Experimentally, Si0.5Ge0.5 (diamond-type random alloy, Fd-3m) has a highest zone-centre phonon of 490 cm⁻¹ (film, 300 K, Raman scattering). r²SCAN gives zinc-blende GeSi in F-43m (remark: without LO-TO splitting) a highest phonon wavenumber at q = 0 (without LO–TO splitting) of 416 cm-1.